[PET-OMAD-S (machine-learned potential)] Ag2Pd3Sn2 (R3m): lowest optical phonon at the zone centre (negative if imaginary) = 51.55 cm⁻¹
[r²SCAN] wurtzite GaAs, -1.5% (11-20) biaxial strain: lowest optical phonon at the zone centre (negative if imaginary) = 57.37 cm⁻¹
[EAM (force field)] L12 Ni3Fe (Pm-3m), -1.2% (001) biaxial strain: lowest optical phonon at the zone centre (negative if imaginary) = 205.7 cm⁻¹
[GGA-PBEsol] CdGaAsSe (R3m): lowest optical phonon at the zone centre (negative if imaginary) = 43.07 cm⁻¹
[GGA-PBEsol] RbAlC2O6 (R-3): lowest optical phonon at the zone centre (negative if imaginary) = 88.63 cm⁻¹, mean electronic relative permittivity = 2.610, mean lattice thermal conductivity at 300 K = 3.892 W/(m K), lattice thermal conductivity across the c axis at 300 K = 5.019 W/(m K), lattice thermal conductivity along the c axis at 300 K = 1.637 W/(m K), mean lattice thermal conductivity at 300 K with a single isotope of each element = 3.914 W/(m K)
[LDA] Y2CuAl (Fm-3m): lowest optical phonon at the zone centre (negative if imaginary) = 59.81 cm⁻¹
[GGA-PBEsol] Hg6SSe2Te3 (P3m1) (remark: metallic, and in good metals electrons carry most of the heat; the lattice part leaves out scattering by electrons, so may be too high): lowest optical phonon at the zone centre (negative if imaginary) = 13.93 cm⁻¹, mean lattice thermal conductivity at 300 K = 0.464 W/(m K), lattice thermal conductivity across the c axis at 300 K = 0.464 W/(m K), mean lattice thermal conductivity at 300 K with a single isotope of each element = 0.465 W/(m K)
[PET-MAD-S 1.6 (machine-learned potential)] Au2CdSnSeSTe2 (Cm): lowest optical phonon at the zone centre (negative if imaginary) = -31.13 cm⁻¹
[r²SCAN] CaO2 (Immm): lowest optical phonon at the zone centre (negative if imaginary) = 235.3 cm⁻¹, mean lattice thermal conductivity at 300 K = 13.83 W/(m K), mean lattice thermal conductivity at 300 K with a single isotope of each element = 13.97 W/(m K)
[PET-OMat-S (machine-learned potential)] ZrPd2Au (I4/mmm), external pressure of 10 GPa: lowest optical phonon at the zone centre (negative if imaginary) = 129.9 cm⁻¹
[r²SCAN] α-B (R-3m), +2.4% biaxial strain in the (0001) plane, other dimensions held: lowest optical phonon at the zone centre (negative if imaginary) = 478.2 cm⁻¹, mean electronic relative permittivity = 8.971, long-wavelength refractive index (mean over directions) = 2.995, birefringence (extraordinary less ordinary index) = -0.437 [measured: unstrained B (beta-rhombohedral, R-3m): electronic permittivity = 8.4 (polycrystal, short-wavelength side of the 21 um absorption band); unstrained B (β-rhombohedral, R-3m): refractive index = 3.3 (at 500 nm)]
[r²SCAN] phenacite-type Ge3N4, -1% (10-10) biaxial strain: lowest optical phonon at the zone centre (negative if imaginary) = 112.8 cm⁻¹, mean electronic relative permittivity = 4.731, long-wavelength refractive index (mean over directions) = 2.175 [measured: unstrained Ge3N4 (Fd-3m): refractive index = 2.4 (Brillouin scattering combined with laser ultrasonics)]
[GGA-PBEsol] Ga5N4As (Imm2): lowest optical phonon at the zone centre (negative if imaginary) = 80.32 cm⁻¹
[MACE-MPA-0 (machine-learned potential)] BaB2GeO6 (R-3): lowest optical phonon at the zone centre (negative if imaginary) = 98.41 cm⁻¹
[SevenNet-l3i5 (machine-learned potential)] VAu3 (I4/mmm) (remark: not the ground state; doubtful: it relaxed to a cell whose proportions differ from the given one's by over 8%): lowest optical phonon at the zone centre (negative if imaginary) = 80.14 cm⁻¹
[HSE] CdCN2 (R-3m), +3% shear strain between [0001] and [11-20]: lowest optical phonon at the zone centre (negative if imaginary) = 176.9 cm⁻¹
[BLYP] K2Li2SSe (P4mm): lowest optical phonon at the zone centre (negative if imaginary) = 93.09 cm⁻¹
[HSE] AgGaTe2 (I-42d), +1.2% shear strain between [100] and [001]: lowest optical phonon at the zone centre (negative if imaginary) = 33.19 cm⁻¹
[rVV10] TiSnPtS6 (P3m1), [1-100], [11-20] shear strain component = +3.6% (remark: doubtful: the cells may differ in a second way, such as a distortion that only some of them made, so their differences needn't come from the stated change): lowest optical phonon at the zone centre (negative if imaginary) = 24.02 cm⁻¹
[HSE] Ta3TiRh2 (P4mm): lowest optical phonon at the zone centre (negative if imaginary) = 81.78 cm⁻¹
[optPBE-vdW] MgScRh (I4mm): lowest optical phonon at the zone centre (negative if imaginary) = 169.0 cm⁻¹
[GGA-PBEsol] WTiSi3C5 (P3m1), -2.4% uniaxial strain along [11-20]: lowest optical phonon at the zone centre (negative if imaginary) = 66.56 cm⁻¹
[B3LYP+SOC] stannite-type Cu2CdSiTe4, (001) in-plane biaxial strain of +1.5%, no out-of-plane cell relaxation: lowest optical phonon at the zone centre (negative if imaginary) = 48.83 cm⁻¹
[PET-OMAD-S (machine-learned potential)] Pb3SnSeTe3 (P4/mmm): lowest optical phonon at the zone centre (negative if imaginary) = -27.28 cm⁻¹
[GGA-PBEsol] MnAlSi (Pnma): lowest optical phonon at the zone centre (negative if imaginary) = 166.9 cm⁻¹
[MACE-MPA-0 (machine-learned potential)] In3BSb4 (I-42m): lowest optical phonon at the zone centre (negative if imaginary) = 51.38 cm⁻¹
[MACE-MPA-0 (machine-learned potential)] RbLaAu2Br6 (R3): lowest optical phonon at the zone centre (negative if imaginary) = -59.03 cm⁻¹
[GGA-PBEsol] OsRuFe2P8 (C2/m), +2% [001] uniaxial strain: lowest optical phonon at the zone centre (negative if imaginary) = 119.1 cm⁻¹
[PET-OMat-S (machine-learned potential)] Ga3AsBi2 (Cmc2_1) (remark: metallic, and in good metals electrons carry most of the heat; the lattice part leaves out scattering by electrons, so may be too high): lowest optical phonon at the zone centre (negative if imaginary) = 22.81 cm⁻¹, mean lattice thermal conductivity at 300 K = 4.745 W/(m K), mean lattice thermal conductivity at 300 K with a single isotope of each element = 4.760 W/(m K)
[GGA-PBEsol] RuPdZn2 (P4/mmm): lowest optical phonon at the zone centre (negative if imaginary) = 79.51 cm⁻¹
[r²SCAN] Ra3CaO4 (Cmmm): lowest optical phonon at the zone centre (negative if imaginary) = -135.0 cm⁻¹, mean electronic relative permittivity = 3.954, long-wavelength refractive index (mean over directions) = 1.988
[PET-OMat-S (machine-learned potential)] ZnSiN2 (R-3m): lowest optical phonon at the zone centre (negative if imaginary) = 84.90 cm⁻¹, mean lattice thermal conductivity at 300 K = 9.539 W/(m K), lattice thermal conductivity across the c axis at 300 K = 11.98 W/(m K), lattice thermal conductivity along the c axis at 300 K = 4.665 W/(m K), mean lattice thermal conductivity at 300 K with a single isotope of each element = 9.708 W/(m K)